Simulation summary

tetragonal Pb5GeSe3S3 in P4/mmm | PET-MAD-S 1.6 (machine-learned potential) | modulus of rigidity (Hill average): 25.34 GPa | Hill-averaged Young's modulus: 65.52 GPa | C11: 89.41 GPa | C12: 56.16 GPa | C13: 15.97 GPa | C33: 119.6 GPa
hexagonal VFeCo6 in P-6m2 | PET-OMat-S (machine-learned potential) | C44: 89.76 GPa | Poisson's ratio from the Hill-averaged bulk and shear moduli: 0.244 | aggregate compressional wave velocity VP: 5.902 km/s | isotropic aggregate VS: 3.435 km/s | elastic-constant Debye temperature TD: 513.3 K
UPtSn in P-62m, +1.5% uniaxial strain along [1-100], other dimensions held | HISS | density of states within about 0.2 eV of the Fermi energy: 0.226 states/eV per atom | near-EF spin polarization: 40.92 % | maximum local spin moment: 2.723 μ_B
orthorhombic Be2PN3 in Cmc2_1 | PET-OMat-S (machine-learned potential) | lowest zone-center optical phonon frequency (negative if imaginary): 305.4 1/cm
orthorhombic HfPdSi in Pnma, under biaxial strain of +3% in the (001) plane | PET-MAD-S 1.6 (machine-learned potential) | average volume per atom: 16.7 Å^3/atom; vs expt.: unstrained HfPdSi (Pnma): volume = 16.05 Å³/atom (diffraction)
Y3PdNiCuGa3 in P-6 | SevenNet-0 (machine-learned potential) (remark: doubtful: it relaxed to a cell whose proportions differ from the given one's by over 8%) | compression modulus: 90 GPa
tetragonal CClP in I4mm, at 1.5 GPa | MS2 | harmonic average of the effective mass of holes over crystal directions: 1.108 mₑ
tetragonal SrCuSn2Ge in I4mm | r2SCAN+rVV10 | formation energy per atom: -0.36 eV/atom
HfCo2P2 in P-3m1 | r²SCAN | cell parameter a: 3.648 angstrom | c-axis length: 5.918 angstrom | mass per unit volume: 8.723 g cm⁻³ | mean NN distance: 2.265 angstrom
monoclinic Mg2Ge3ZnO6 in Pm | DFT-LDA (remark: doubtful: it includes the strain energy of another functional's geometry) | formation energy per atom: -1.80 eV/atom
monoclinic cadmium orthostannate in C2/m | GGA-PBEsol | CBM effective mass: 0.22 mₑ; vs expt.: Cd2SnO4 (Fd-3m): electron mass = 0.22 m_e (film, method of four coefficients)
trigonal BaHfNb2O8 in P-3m1 | HSE | computed lowest direct bandgap: 6.022 eV
tetragonal Sb2InSn in P4/mmm, under biaxial strain of -3% in the (001) plane | PBEsol+D3(BJ)-ATM+SOC | average volume per atom: 25.3 Å^3/atom
tetragonal V2Au3 in I4/mmm, with the lattice vectors of Nb2Au3 | PBEsol+DMFT | computed E_gap: 0.00 eV
monoclinic Mo2RhNi8 in C2/m | r²SCAN | formation energy per atom: -0.02 eV/atom
tetragonal HfVRuNi in P4mm, with the lattice vectors of HfTiRuNi | GGA-PBEsol | net magnetization: 0.19 μ_B/atom
monoclinic Ta2Se3 in P2_1/m, under biaxial strain of -1.5% in the (001) plane | HSE | average volume per atom: 19.6 Å^3/atom
zinc indium selenide, 2D sheet | MACE-MPA-0 (machine-learned potential) | average in-plane Young's modulus Y2D: 65.09 N/m
Sn2N2Se in P63/mmc | SevenNet-l3i5 (machine-learned potential) | formation energy per atom: 0.24 eV/atom
Mn2Co3PtNi2 in Pmm2 | r²SCAN | aggregate compressional wave velocity VP: 5.132 km/s | isotropic aggregate VS: 2.507 km/s | elastic-constant Debye temperature TD: 364.7 K
cubic Co3Si in Pm-3m, nonmagnetic calculation | optB86b-vdW | average volume per atom: 10.3 Å^3/atom
Rb4Al5In in Imm2, +2% biaxial strain in the (001) plane, other dimensions held | GGA-PBEsol | computed E_gap: 0.00 eV
Hf2Nb5 in I4/mmm | LDA (VWN) | density of states within about 0.2 eV of the Fermi energy: 1.521 states/eV per atom
triclinic C12H12N2Te2 in P-1, at 8 GPa | HISS | computed E_gap: 1.85 eV
monoclinic ZrTiSe2S2 in P2/m | DFT-LDA (remark: doubtful: it includes the strain energy of another functional's geometry) | formation energy per atom: -1.39 eV/atom
In2GaAlSb4 in Amm2, +1% biaxial strain in the (001) plane | MACE-MPA-0 (machine-learned potential) (remark: without LO-TO splitting) | highest-frequency Γ mode without LO–TO splitting: 277 1/cm
orthorhombic Mo2RhCo5 in Amm2 | GGA-PBEsol | formation energy per atom: -0.11 eV/atom
orthorhombic lead scandium tantalate in Pmm2 | HSE (remark: doubtful: it includes the strain energy of another functional's geometry) | formation energy per atom: -2.43 eV/atom
tetragonal TiPt3Zn2 in P4/mmm | PET-MAD-S 1.6 (machine-learned potential) | average volume per atom: 14.6 Å^3/atom
orthorhombic Pd2CdAuZn in Cmcm | r²SCAN | average volume per atom: 15.9 Å^3/atom
Ni3Pt5Si4 in I-42m, I-42m order with 75% unlike pairs | optPBE-vdW | density of states within about 0.4 eV of the Fermi energy: 0.412 states/eV per atom
tetragonal Fe3Ni5 in P4/mmm | DFT-LDA | density of states within about 0.2 eV of the Fermi energy: 0.832 states/eV per atom | near-EF spin polarization: -49.44 % | maximum local spin moment: 2.543 μ_B